Simulation summary

LaY₂In₃ (P4/mmm, tetragonal) by MS-B86bl -> density of states within about 0.4 eV of the Fermi energy 0.571 states/eV per atom
Al₂SbBi (I4̄2d, tetragonal) by r²SCAN+rVV10 -> mean atomic volume 30 Å³/atom
Ta₃NbZn₄ (I4mm, tetragonal) by HSE03 -> density of states within about 0.4 eV of the Fermi energy 0.686 states/eV per atom, TaZn–NbZn mixing energy (P4/nmm endmembers as reference) -1.118 meV atom⁻¹
YFe₄Ge₂, thin film exposing the (100) face, ~7 Å thick by PBEsol -> a-axis length 3.741 angstrom, unit-cell parameter b 7.130 angstrom, mean distance to the closest neighbouring atom 2.365 angstrom, z_max − z_min of the atomic positions 6.873 angstrom
V4Mo (R-3m), (0001) surface, 13.0 Å film by r²SCAN+SOC -> surface energy γ 3.2 J/m^2
Zn₄SSe₃ (P4̄3m, cubic), Cl substituting for S (Cl_S), 1/4 substitution by GAM -> substitution energy 0.7 eV
Ir, Re substitutional (Re_Ir), 3.7% Re-doped by MS-PBEl (remark: doubtful) -> density of states within about 0.4 eV of the Fermi energy 0.785 states/eV per atom
MnPtCuAl, thin film exposing the (110) face, ≈11 Å thick, Al → In substitution at the outermost Al sites by vdW-DF-cx -> density of states within about 0.2 eV of the Fermi energy 0.469 states/eV per atom, spin polarization ratio near the Fermi energy -17.14 %, highest spin magnetic moment among all atomic sites 3.847 Bohr magnetons
LuRhSn (P31m, trigonal), neutral Rh on the Sn site (Rh_Sn), vs. pure elements, 27 atoms/cell by PBEsol -> formation energy 1.5 eV
Ta₂NiSi₂ (C2/m, monoclinic) by HSE06 -> calculated energy band gap 0.0 eV
CaPt₂GeSi (P4/nmm, tetragonal), (100) slab, film thickness 6.4 Å by r2SCAN -> surface energy γ 1.0 J/m^2
ZrSnS4 (Imma), (110) surface, 5.1 Å film by optB88-vdW -> VBM depth below vacuum 5.9 eV
In₂Ga₃AsSb₄ (Imm2, orthorhombic), (100) slab, film thickness 4.4 Å by HSE06 -> VBM depth below vacuum 5.1 eV
Ba₂Sr₂Ca₃ (R3̄m, rhombohedral), neutral Ca on the Ba site (Ca_Ba), vs. pure elements, 28 atoms/cell by r²SCAN+SOC (remark: doubtful: it includes the strain energy of another functional's geometry) -> formation energy 0.1 eV
NpO2 (Fm-3m), (110) surface, 9.4 Å film by HSEsol (remark: doubtful: it includes the strain energy of another functional's geometry) -> surface energy γ 1.5 J/m^2
Cd₂Zn₅Te₇ (P1, triclinic) by LDA -> calculated width of the largest electronic gap close to EF 0.865 eV, calculated HOMO-LUMO gap 0.865 eV
calcite-type InBO3 (R-3c) by LDA -> effective mass of electrons 0.45 m_0
InGaZnO4 (R3m), Nb substituting for Ga, 1 in 4 by HSE06 (remark: doubtful: the moment doesn't fit the electron count, so bands are partly filled on this k-mesh) -> calculated width of the largest electronic gap close to EF 2.759 eV, calculated HOMO-LUMO gap 0.000 eV, total spin moment per cell 1.25 Bohr magnetons, highest spin magnetic moment among all atomic sites 0.960 Bohr magnetons; vs lab value: undoped InGaZnO4 (R-3m): band gap = 3.27 eV (powder, optical gap)
Pt₂BiSe₃ (R3̄m, rhombohedral) by rVV10 -> density of states within about 0.4 eV of the Fermi energy 0.477 states/eV per atom
TeS₂ (C2, monoclinic) by PET-OMAD-S+D3(BJ) (machine-learned potential) (remark: doubtful: this method may have relaxed the cell to another structure than the given one) -> bulk modulus B 38 GPa
Pd4AuSn (C2/m), (100) surface, 12.5 Å film by PBEsol+DMFT -> maximum PM-phase persistent d-shell moment 0.023 Bohr magnetons, largest instantaneous d-shell magnetic moment 0.659 Bohr magnetons, QP mass enhancement 1.031
LaPdGa (P6̄2m, hexagonal) by PET-OMat-S (machine-learned potential) (remark: without LO-TO splitting) -> highest optical phonon frequency at Γ 168 cm^-1
TiTaNbRh (P4mm, tetragonal), (110) slab, film thickness 4.5 Å by r2SCAN -> work function 4.3 eV
SrSbAsO₆ (P312, trigonal), (112̄0) slab, film thickness 7.7 Å by PBEsol -> surface energy γ 1.1 J/m^2
Mg6SeSTe4 (Cm) by PET-OMat-S+D3(BJ) (machine-learned potential) -> GH 12.62 GPa, modulus of elasticity (Hill average) 34.40 GPa, highest Γ-point phonon frequency of the simulation cell 328.2 cm^-1, Mg₃STe₂–Mg₃SeTe₂ mixing energy (Imm2 endmembers as reference) 0.416 meV atom⁻¹, Poisson's ratio (Hill) 0.363, longitudinal sound velocity vl (polycrystalline) 4.048 km/s
Cd₂HgZn₃Te₆ (P31m, trigonal) by Stillinger-Weber (force field) -> vt (polycrystal) 1.763 km/s, Debye characteristic temperature from elastic data 187.3 K
La₈AuZn₂ (C2/m, monoclinic), (110) slab, film thickness 10.0 Å by HSE06 -> calculated energy band gap 0.0 eV
YSc₄N₅ (C2/m, monoclinic), (100) slab, film thickness 9.3 Å by MACE-MPA-0 (machine-learned potential) -> surface energy γ 2.5 J/m^2
YB (Cmcm, orthorhombic), (100) slab, film thickness 7.0 Å by PBEsol -> surface energy γ 1.8 J/m^2
TaRhZn2 (Cmm2) by PBEsol+DMFT -> maximum PM-phase persistent d-shell moment 0.000 Bohr magnetons, largest instantaneous d-shell magnetic moment 1.165 Bohr magnetons, QP mass enhancement 1.022
Rh₅Sn (Cmmm, orthorhombic), (010) slab, film thickness 5.8 Å by r2SCAN -> work function 4.8 eV
CuSn₂Sb₃ (Cc, monoclinic), Ge substituting for Sn (Ge_Sn) (site 2 of 2), 1/12 substitution by GAM -> density of states within about 0.4 eV of the Fermi energy 0.145 states/eV per atom